First-principles data

Formula & Symmetry & System & measured & Method & Remark & Result \\
\hline
NaHfF$_{5}$ & Fmm2 & - & - & DFT-HSE06 & - & E$_{f}$ -3.56 eV/atom \\
Np$_{2}$Se$_{5}$ & P4$_{2}$/nmc & - & - & r²SCAN+rVV10 & - & computed energy band gap 0.00 eV \\
CsSbAs$_{2}$O$_{6}$ & P$\bar{3}$m1 & - & - & r²SCAN+rVV10 & - & computed energy band gap 2.75 eV \\
TmPtCu3In & R3m & - & - & DFT-r2SCAN & 4f moments left out & magnetic moment 0.00 μB/atom \\
ZrGeSb & P4/nmm & - & - & DFT-r2SCAN & - & modulus of rigidity 78 GPa; Young's modulus of elasticity 188 GPa \\
Ni$_{4}$FeTh & Cmmm, #65 & - & - & DFT-r2SCAN & - & computed energy band gap 0.00 eV \\
PbTiGeO$_{5}$ & Aem2 & - & - & DFT-HSE06 & - & computed direct gap E$_{g}$^dir 4.07 eV \\
PaPS & Cmmm & non-spin-polarized & - & r²SCAN+rVV10 & - & crystal density 8.46 g/cc; atomization energy per atom 6.04 eV/atom; density of states at the Fermi level 0.93 per eV per atom \\
Na3AuPb4 & Pmmn & - & - & DFT-HSE06 & - & computed energy band gap 0.00 eV \\
Zr$_{2}$NiPd & Amm2 & - & - & DFT-r2SCAN & - & E$_{f}$ -0.54 eV/atom \\
Sc2O3 & R-3c & - & - & DFT-r2SCAN & - & magnetic moment 0.00 μB/atom \\
Bi2O3 & R-3c & - & Bi2O3 (P-421c): volume = 16.91 Å³/atom (diffraction) & r²SCAN+D4 & - & volume per atom 15.9 Å^3/atom \\
tetragonal scheelite BiVO4 & I41/a & - & BiVO4 (pucherite, Pbcn): density = 6.57 g/cm³ & r²SCAN+rVV10 & - & crystal density 7.13 g/cc; energy above the lowest-energy combination of other phases -74 meV atom⁻¹; atomization energy per atom 5.32 eV/atom \\
MnBeSi & P4/nmm & - & - & DFT-r2SCAN & - & magnetic moment 0.00 μB/atom \\
Co$_{2}$Ni$_{2}$Zn & I4/mmm & - & - & DFT-r2SCAN & - & volume per atom 11.1 Å^3/atom \\
CsHg2I5 & R32 & - & - & r²SCAN+rVV10 & - & magnetic moment 0.00 μB/atom \\